Simulation summary

When Hg₂La₃ (I4/mmm, No. 139) is calculated with DFT-r2SCAN, the average volume per atom is 30.7 A^3/atom.
We ran r2SCAN+rVV10 on NiPtMo₂ (P4/mmm, No. 123) and found that its average volume per atom is 14.0 A^3/atom.
When Nb3Co2Cu (P-3m1) (-1% uniaxial strain along [11-20]) is calculated with HISS, the average volume per atom is 13.9 A^3/atom.
We ran DFT-HSE06 on IrSiGe (Pmn2₁, No. 31) and found that its average volume per atom is 16.1 A^3/atom.
When Hf2IrSi2 (Immm) is calculated with SevenNet-0 (machine-learned potential), the average volume per atom is 16.6 A^3/atom.
We ran DFT-PBEsol on GaCd₂Ag (R3m, No. 160) and found that its average volume per atom is 18.8 A^3/atom.
We ran DFT-r2SCAN on ordered Sc₂Se₁.₇₅S₁.₂₅ (C2, No. 5) and found that its average volume per atom is 23.0 A^3/atom.
We ran vdW-DF3-opt1 on MgCaC₂N₄ (P2/m, No. 10) and found that its average volume per atom is 12.4 A^3/atom.
When ZrSiO4 (I41/amd) is measured, the volume is 10.94 Å³/atom (diffraction). When zircon-type ZrSiO₄ is calculated with vdW-DF-cx, the average volume per atom is 11.0 A^3/atom.
We ran DFT (LDA) on Cd3Hg2S4Te (Imm2) (+3% biaxial strain in the (100) plane) and found that its average volume per atom is 27.0 A^3/atom.
We ran TM on RbBrF6 (R-3m) (-1.5% biaxial strain in the (10-10) plane) and found that its average volume per atom is 15.3 A^3/atom.
We ran DFT-r2SCAN on RuPdCaGe₂ (I4̄m2, No. 119) and found that its average volume per atom is 18.2 A^3/atom.
We ran MACE-MPA-0 (machine-learned potential) on Co3N (P6322) (-0.75% uniaxial strain along [0001]) and found that its average volume per atom is 9.4 A^3/atom.
We ran DFT (LDA) on BiInY₆O₂ (Fm3̄m, No. 225) (uniaxially strained by +1% along [110]) and found that its average volume per atom is 20.8 A^3/atom.
We ran DFT-PBEsol on ZnMnLa₆N₂ (I4/mmm, No. 139) ((110) biaxial strain, ε = +1.2%) and found that its average volume per atom is 23.5 A^3/atom.
When InZnAuBa (R3m, No. 160) is calculated with BLYP, the average volume per atom is 29.7 A^3/atom.